How well do first-principles methods describe Ti2S (Pnnm)?

Volume. Calculations give 14.6 Å³/atom with r2SCAN and 14.17 Å³/atom with PBEsol. Measurements give 14.72 Å³/atom (diffraction).

Resistivity at 300 K. Calculations give 84 μΩ cm with PBEsol. In the lab it is 300 μΩ cm (293 K).

Density. Calculations give 4.99 g/cm³ with PBEsol and 4.84 g/cm³ with r2SCAN. Experiment gives 4.6 g/cm³ and 4.8 g/cm³.